Measurements on PtHg2 (P4/mmm) find a volume of 21.33 Å³/atom (diffraction).
Task: estimate the r2SCAN+rVV10 result for PtHg2 (P4/mmm).
Answer: mean atomic volume 21.9 Å³ per atom

Experiment gives AgAlSe2 (I-42d) a volume of 23.83 Å³/atom (diffraction).
Task: estimate the rVV10 result for chalcopyrite silver aluminum selenide.
Answer: mean atomic volume 25.6 Å³ per atom

Q: What does BEEF-vdW give for CdCl2-type nickel iodide?
A: The mean atomic volume is 32.5 Å³ per atom.

Q: What does vdW-DF-cx give for MnGa4 (Im-3m)?
A: The mean atomic volume is 17.0 Å³ per atom.

Task: estimate the r2SCAN meta-GGA result for BaCuSeF (P4/nmm).
Answer: mean atomic volume 20.4 Å³ per atom

When PdSe2 (Pbca) is measured, the volume is 21.20 Å³/atom (diffraction).
Task: estimate the RPBE result for orthorhombic palladium diselenide (Pbca) (remark: it relaxed far from the starting structure).
Answer: mean atomic volume 36.4 Å³ per atom

Experiment gives TiPd3 (Pm-3m) a volume of 13.94 Å³/atom (diffraction).
Q: What does r2SCAN meta-GGA give for Ni3Ti-type TiPd3?
A: The mean atomic volume is 14.8 Å³ per atom.

When Li2GeO3 (Cmc21) is measured, the volume is 10.66 Å³/atom (diffraction).
Q: What does GGA-PBEsol give for lithium metagermanate (Cmc2_1)?
A: The mean atomic volume is 10.6 Å³ per atom.

Q: What does r2SCAN+rVV10 give for D022 NbAl3 (I4/mmm)?
A: The mean atomic volume is 15.7 Å³ per atom.

In the lab, PbCl2 (Pnma) shows a volume of 25.91 Å³/atom (diffraction).
Q: What does optB88-vdW give for orthorhombic lead chloride?
A: The mean atomic volume is 26.5 Å³ per atom.

As measured, Sr2RuO4 (I4/mmm) has a volume of 13.56 Å³/atom (diffraction).
Task: estimate the r2SCAN+rVV10 result for layered perovskite Sr2RuO4 (I4/mmm).
Answer: mean atomic volume 13.6 Å³ per atom

Measurements on KOs2O6 (Fd-3m) find a volume of 14.25 Å³/atom (diffraction).
Task: estimate the LAK result for beta-pyrochlore KOs2O6.
Answer: mean atomic volume 14.6 Å³ per atom

Experimentally, Cu2MgSiS4 (Pmn21) has a volume of 18.83 Å³/atom (293 K, diffraction).
Task: estimate the HSEsol result for wurtz-stannite Cu2MgSiS4.
Answer: mean atomic volume 18.4 Å³ per atom

Experimentally, Zr3N4 (I-43d) has a volume of 10.94 Å³/atom (diffraction).
Q: What does PBE+D3 give for cubic zirconium(IV) nitride?
A: The mean atomic volume is 10.8 Å³ per atom.

As measured, Pb3Bi2S6 (Cmcm) has a volume of 25.89 Å³/atom (diffraction).
Q: What does r2SCAN+rVV10 give for Pb3Bi2S6 (Cmcm)?
A: The mean atomic volume is 25.8 Å³ per atom.

As measured, PbTiO3 (P4mm) has a volume of 12.63 Å³/atom (diffraction).
Task: estimate the HSE06 hybrid DFT result for tetragonal lead titanate.
Answer: mean atomic volume 13.5 Å³ per atom